Crystal	Symmetry	System	Theory	Remark	Result	expt.
rock-salt BaSe	Fm-3m	neutral H interstitial, 32-atom cell	PBE	-	calculated widest gap near the Fermi level 1.046 eV; calculated gap between filled and empty levels 0.462 eV	undoped BaSe (Fm-3m): band gap = 3.7 eV
Mg1 N2 Sn1	R3m	(11-20)-oriented surface, 5.1 Å thick	HSE06	-	calculated band gap 1.1 eV	bulk Mg1 N2 Sn1 (alloy, Fm-3m): band gap = 2.3 eV
MgHfTa2O8	P2	-	HSEsol	-	calculated widest gap near the Fermi level 5.353 eV; calculated gap between filled and empty levels 5.353 eV	-
MoAlB MAB phase	-	neutral Mo_Al, calculated in a cell of 30 atoms	r2SCAN	-	density of states within about 0.4 eV of the Fermi level 0.340 states/eV per atom	-
Ag1 In1 Sn1	P3m1	-	PBE	without LO-TO splitting	highest zone-center phonon frequency 114 cm⁻¹	-
TiS	P63/mmc	(10-10) surface, 8.3 Å film	PBEsol	-	density of states within about 0.2 eV of the Fermi level 1.091 states/eV per atom	-
ordered ZnS0.5Se0.5	R3m	(11-20)-oriented surface, 5.8 Å thick	PBEsol	-	ionization potential 5.8 eV	-
Al2 Cd1 Hf1 O6	P-3m1	-	PBE	-	lowest optical phonon at the zone centre (negative if imaginary) 74.20 cm⁻¹; mean electronic relative permittivity 4.289	-
C3 Nb1 Ta1 Ti1	P3m1	Mn_Ti, substitution level 1/4	MACE-MPA-0 (machine-learned potential)	-	substitution energy 3.1 eV	-
Ga2TeSe	P3m1	sheet, 3 layers	PBE+D3(BJ)	doubtful	ionization potential 5.2 eV	-
MgZn2O3	P3m1	neutral Zn vacancy (site 2 of 4), 36-atom cell, from the pure elements	r2SCAN	-	formation energy 6.2 eV	-
ordered Sn0.5Ge0.5Se0.5Te0.5	P4mm	(110)-oriented surface, 5.9 Å thick	PBEsol	-	surface energy 0.2 J/m²	-
Si3Ge5	P-43m	-	GFN1-xTB (tight binding)	-	calculated widest gap near the Fermi level 0.240 eV; calculated gap between filled and empty levels 0.240 eV	-
ordered W0.75Mo0.25Te2	Pmm2	neutral V_W (site 1 of 3), calculated in a cell of 24 atoms	PBE	-	calculated gap between filled and empty levels 0.000 eV	-
wurtzite ZnTe	P63mc	(10-10) surface, 11.3 Å film	PBE0@PBE	-	calculated band gap 3.1 eV	ZnTe (P63mc): band gap = 2.3 eV (nanostructure, micro-photoluminescence of single nanowires at room temperature)
HfTiSi4	F222	(110) surface, 8.4 Å film	optB88-vdW	-	density of states within about 0.2 eV of the Fermi level 0.585 states/eV per atom	-
Si2 Ta1 Ti1	Cmmm	(100)-oriented surface, 8.9 Å thick	PW91	-	work function 4.1 eV	-
As1 Cd2 P1 Se6	R3	nanosheet, 4L	rVV10	doubtful	ionization potential 5.9 eV	-
Ir1 O4 Ti1	Cmmm	Ru_Ir, substitution level 1/4	PBE	-	lattice constant a 6.491 Å; lattice constant b 6.538 Å; lattice constant c 3.078 Å; mean distance from the doped site to its 6 nearest neighbours 1.983 Å; change in volume per atom -0.251 %	-
Ag1 Ni1 Sn2	P-3m1	(10-10)-oriented surface, 10.8 Å thick	PBE	-	surface energy 0.8 J/m²	-
MoRu	P-6m2	-	r2SCAN+rVV10	-	density of states within about 0.4 eV of the Fermi level 0.886 states/eV per atom	-
ordered SnS0.5Se0.5Te	P3m1	neutral V_Te (site 1 of 2), calculated in a cell of 24 atoms	PBE+D3(BJ)	-	mean outward shift of the defect site's first shell of neighbours -0.067 Å; largest shift of a host atom 0.201 Å	-
ordered Hf0.25Zr0.5Ti0.25O2	Cmmm	(010)-oriented surface, 6.8 Å thick	r2SCAN	-	surface energy 0.8 J/m²	-
Ga2 Ge1 Te4	R3m	nanosheet, 1-layer slab	rev-vdW-DF2	doubtful: the k-mesh, or the interpolation on it, may be too coarse	density of states within about 0.2 eV of the Fermi level 0.226 states/eV per atom	-
RuNi	P4/mmm	(101) surface, 8.5 Å film	PBE	-	work function 5.1 eV	-
Pb2SnSe3	Immm	(100) surface, 4.3 Å film	HSE06	-	ionization potential 5.1 eV	-
Co1 Pd1	R-3m	(11-20)-oriented surface, 4.0 Å thick	EAM (force field)	-	surface energy 2.0 J/m²	-
Ga2 In1 O6 Sc1	P1	-	r2SCAN	-	hole mass (harmonic mean over directions) 4.053 m_e	-
B1 N1	P-6m2	nanosheet, 2L	rev-vdW-DF2	-	calculated band gap 4.4 eV	B1 N1 (P-6m2): optical gap = 6.1 eV (film, 1 layer, 10 K, deep-UV reflectance and photoluminescence)
HfZr4O10	I4/m	Nb substituting for Hf, 1 in 4	PBEsol	doubtful: it includes the strain energy of another functional's geometry	substitution energy 4.0 eV	-
Ge1 Ni1	R-3m	(11-20)-oriented surface, 7.0 Å thick	PBEsol	-	density of states within about 0.2 eV of the Fermi level 0.637 states/eV per atom	-
Bi1 Sb3 Se6	-	nanosheet	r2SCAN	-	ionization potential 5.7 eV	-